DFT results

* monoclinic lead oxide (Pb₂O₃) (P2₁/c, #14), P = 4 GPa: DFT (PBEsol) volume per atom 14.8 Å3/atom; vs expt.: Pb2O3 (P21/c) at ambient pressure: volume 15.28 Å³/atom (diffraction)
* paraguanajuatite (Bi₂Se₃), under uniaxial strain of -1.2% in the [112̄0] direction: rVV10 volume per atom 29.8 Å3/atom; vs expt.: unstrained Bi2Se3 (R-3m): volume 28.38 Å³/atom (diffraction)
* rhombohedral GaAl₃P₂As₂ (R3m, #160): SevenNet-0 (machine-learned potential) volume per atom 22.1 Å3/atom
* triclinic aluminum gallium oxide (Al₃GaO₄) (P1, #1), under uniaxial strain of -2.4% in the [001] direction: r2SCAN meta-GGA volume per atom 14.7 Å3/atom
* AgInTe2 (I-42d), +2.25% uniaxial strain along [110]: MS-PBEl volume per atom 34.3 Å3/atom; vs expt.: unstrained AgInTe2 (I-42d): volume 33.02 Å³/atom (diffraction)
* rhombohedral scandium zinc aluminum oxide (ScZn₃AlO₆) (R3m, #160): rigid-ion Morse (force field) volume per atom 11.0 Å3/atom
* monoclinic Sn₆SeTe₅ (C2/m, #12): r2SCAN meta-GGA volume per atom 31.5 Å3/atom
* tetragonal lanthanum gallium nitride (La₄Ga₂N) (I4/mmm, #139): PET-MAD-S 1.6 (machine-learned potential) volume per atom 27.8 Å3/atom
* orthorhombic In₄PAsSb₂ (Pmm2, #25), P = 3 GPa: PET-OMat-S (machine-learned potential) volume per atom 30.3 Å3/atom
* triclinic indium bismuth tantalum oxide (InBiTa₂O₈) (P1̄, #2): MACE-MPA-0 (machine-learned potential) volume per atom 13.2 Å3/atom
* triclinic calcium magnesium bismuth nitride (CaMg₃Bi₂N₆) (P1, #1): DFT (PBEsol) volume per atom 15.3 Å3/atom
* rhombohedral Ag-In compound Ag₅In (R32, #155): r2SCAN+D3(BJ) volume per atom 17.5 Å3/atom
* tetragonal NaLiTeO₄ (I4̄, #82), under uniaxial strain of +0.8% in the [110] direction: PET-OMAD-S (machine-learned potential) volume per atom 16.8 Å3/atom
* tetragonal In₂Al₂AsBi₃ (P4̄m2, #115): DFT-LDA volume per atom 31.1 Å3/atom
* ZnPb2Br5Cl (Cm): r2SCAN meta-GGA volume per atom 31.1 Å3/atom
* Rb2LiRhF6 (Fm-3m): DFT (PBEsol) volume per atom 13.8 Å3/atom